First-principles data

Calculations on beta-tungsten monoboride in No. 63 (+0.8% strain applied along the [010] axis) with r2SCAN yield a longest distance from W to its first shell of neighbours of 2.506 Å and a mean transverse strain of -0.267 %.
With HSE06+D3(BJ), we obtain for In3Se4 in R-3m (at 3 GPa) a density of states within about 0.2 eV of the Fermi level of 0.145 states/eV per atom.
With r2SCAN, we obtain for Cd₄Hg₃S₆Se in No. 160 a volume of 26 Å³/atom.
Calculations on La₄FeAg₂ intermetallic in No. 12 (pressure: 6 GPa) with r2SCAN yield a density of states within about 0.2 eV of the Fermi level of 0.897 states/eV per atom.
Calculations on TiMnFeGa intermetallic in No. 215 with MACE-MPA-0 (machine-learned potential) yield a bulk modulus of 135 GPa.
With PBEsol, we obtain for Sr₄Sn₃Si (strontium tin silicide) in No. 25 (-3% strain applied along the [001] axis) a volume of 31 Å³/atom.
Calculations on B₄N₃P in No. 38 with GFN1-xTB (tight binding) yield a longitudinal speed of sound in a polycrystal of 13.57 km/s, a transverse speed of sound in a polycrystal of 8.461 km/s and an elastic Debye temperature of 1421 K.
Calculations on Na₆AsPS₈ in No. 6 (-1% strain applied along the [001] axis) with PET-OMAD-S (machine-learned potential) yield a volume of 26 Å³/atom.
Calculations on Ca₂HfO₄ (calcium hafnium oxide) in No. 139 with LDA yield a hole mass (harmonic mean over directions) of 1.341 m_e.
With optB88-vdW, we obtain for Sr2Au3Ag4 in Fmmm (+0.75% uniaxial strain along [001]) a density of states within about 0.2 eV of the Fermi level of 0.340 states/eV per atom.
With rVV10, we obtain for C₄Cl₃CoO₄Ge in No. 146 (pressure: 1.5 GPa) a mean electron effective mass of 1.88 m_e.
With r²SCAN+D3(BJ), we obtain for C₆H₆N₂O₂S in No. 2 a volume of 10 Å³/atom. In experiments on it, the volume is 10.93 Å³/atom (293 K, diffraction).